First-principles data

With RPBE, we obtain for WMo3S8 in Pmm2 a calculated largest E_g near the Fermi energy of 0.824 eV and a calculated energy gap between occupied and unoccupied states of 0.824 eV.
Calculations on a gold-on-zinc substitution in ZnCl2 in I-42d (sublattice concentration 1/10) with r2SCAN+rVV10 yield a calculated largest E_g near the Fermi energy of 2.192 eV and a calculated energy gap between occupied and unoccupied states of 0.696 eV.
With r2SCANh, we obtain for Zr3GeO8 in I-42m a calculated largest E_g near the Fermi energy of 5.563 eV and a calculated energy gap between occupied and unoccupied states of 5.563 eV.
Calculations on a neutral copper interstitial defect in monoclinic HfO2 (calculated in a cell of 24 atoms) with AM05 yield a calculated largest E_g near the Fermi energy of 2.477 eV and a calculated energy gap between occupied and unoccupied states of 0.000 eV. In experiments on undoped HfO2 (monoclinic, P21/c), the band gap is 5.8 eV.
With DFT-LDA, we obtain for an indium-on-germanium substitution in ordered Ge0.5Si0.5C in P-4m2 (sublattice concentration 1/8) a calculated largest E_g near the Fermi energy of 1.330 eV and a calculated energy gap between occupied and unoccupied states of 0.000 eV.
With r2SCAN+rVV10, we obtain for GeSb2S4 in R3m a calculated largest E_g near the Fermi energy of 0.234 eV and a calculated energy gap between occupied and unoccupied states of 0.234 eV.
With r2SCAN+D3(BJ), we obtain for BiSbSTe2 in R3m a calculated largest E_g near the Fermi energy of 0.280 eV and a calculated energy gap between occupied and unoccupied states of 0.280 eV.
Calculations on a neutral missing carbon atom (site 3 of 6) in SnSi5C6 in P3m1 (calculated in a cell of 36 atoms) with B3LYP (remark: doubtful: the moment doesn't fit the electron count, so bands are partly filled on this k-mesh) yield a calculated largest E_g near the Fermi energy of 0.341 eV, a calculated energy gap between occupied and unoccupied states of 0.000 eV, a total spin moment per cell of 0.667 μB and a maximum site-projected spin moment of 0.062 μB.
Calculations on a neutral missing zinc atom in cubic perovskite RbZnF3 (calculated in a cell of 35 atoms) with r2SCAN meta-GGA yield a calculated largest E_g near the Fermi energy of 5.327 eV and a calculated energy gap between occupied and unoccupied states of 0.000 eV.
With HSE06 hybrid DFT, we obtain for a neutral O vacancy (4-fold site) in Hf3TiO8 in P-43m (24-atom cell) a calculated largest E_g near the Fermi energy of 2.942 eV and a calculated energy gap between occupied and unoccupied states of 1.937 eV.
With HSE06@PBE, we obtain for Zn2STe in R3m a calculated largest E_g near the Fermi energy of 1.035 eV and a calculated energy gap between occupied and unoccupied states of 1.035 eV. When ZnS0.5Te0.5 (alloy) is measured, the band gap is 2.36 eV.
With DFT (PBE), we obtain for α-Si3N4 in P31c a calculated largest E_g near the Fermi energy of 4.687 eV and a calculated energy gap between occupied and unoccupied states of 4.687 eV. Experiment gives it an optical gap of 5.6 eV (powder, diffuse reflectance edge).
With DFT (PBE), we obtain for cubic ZrOS a calculated largest E_g near the Fermi energy of 2.462 eV and a calculated energy gap between occupied and unoccupied states of 2.462 eV.
Calculations on a germanium-on-antimony substitution in Na2AgSb in Cmcm (doped with 25% germanium) with r2SCAN meta-GGA (remark: doubtful: the moment doesn't fit the electron count, so bands are partly filled on this k-mesh) yield a calculated largest E_g near the Fermi energy of 0.212 eV and a calculated energy gap between occupied and unoccupied states of 0.000 eV.
Calculations on neutral antisite germanium on the silicon sublattice in Ge5Si in P3m1 (calculated in a cell of 24 atoms) with DFT-LDA yield a calculated largest E_g near the Fermi energy of 0.339 eV and a calculated energy gap between occupied and unoccupied states of 0.339 eV.
With DFT (PBEsol), we obtain for a neutral native lithium interstitial in ferroelectric LiNbO3 in R3c (calculated in a cell of 40 atoms) a calculated largest E_g near the Fermi energy of 2.921 eV and a calculated energy gap between occupied and unoccupied states of 0.000 eV. Experiment gives undoped LiNbO3 (trigonal, R3c) a band gap of 4.0 eV.